Calculated properties

Calculations on CsRbZn8Sb2Te6O32 in P-1, no. 2 with r2SCAN meta-GGA yield a density of 5.56 g/cm³ and a cohesive energy of 3.83 eV/atom. With the study of doping limits (r2SCAN+rVV10, against HSE06's band edges), we obtain for BaCsSb in Pnma a p-type doping limit above the valence-band top of 0.18 eV and a n-type doping limit below the conduction-band bottom of 0.07 eV. Calculations on monoclinic Ga$_2$CaO$_4$ with r2SCAN meta-GGA yield a volume of 13.0 Å³/atom. Experiment gives Ga2CaO4 (P21/c) a volume of 13.29 Å³/atom (diffraction). With r2SCAN meta-GGA, we obtain for a (130)-oriented CuIr$_2$B surface in Cmcm a work function of 5.23 eV. With r2SCAN meta-GGA, we obtain for GaAlW3O12 in P213 a bulk modulus of 70 GPa. With r2SCAN+rVV10, we obtain for Sc$_4$Ba$_3$O$_9$ in R$\bar{3}$m a formation energy of -3.59 eV/atom. Calculations on Os$_2$Te$_3$Se in P2$_1$ with r2SCANh yield a calculated band gap of 0.60 eV. With r2SCAN meta-GGA, we obtain for Ca6Zr7Tc(BO3)14 in R-3 a Young's modulus of 147 GPa. Calculations on the (001) surface of NbGaSb in P4/nmm with r2SCAN meta-GGA (remark: on (001), C next to Sb, H to Nb) yield an energy of CH4's fragments side by side in r2SCAN of 0.74 eV. With HSE06 (on a learned potential's structures, which DFT didn't relax again where its forces were small, with any size correction from that potential's own relaxations, and in HSE06's lattice), we obtain for CoMg$_6$O$_7$ in R$\bar{3}$ (ion: O, by: vacancy, directions: 1) (remark: here with no correction for the supercell's size) a migration barrier for O by vacancies along the easiest path, by HSE06 of 2.12 eV. With GW (G₀W₀@r2SCAN), we obtain for Mg2Be6Te3Se5 in Pm (start: r²SCAN) a calculated band gap of 4.20 eV. Calculations on TiSrN$_2$ in P4/nmm with revTPSS yield a formation energy of -1.43 eV/atom.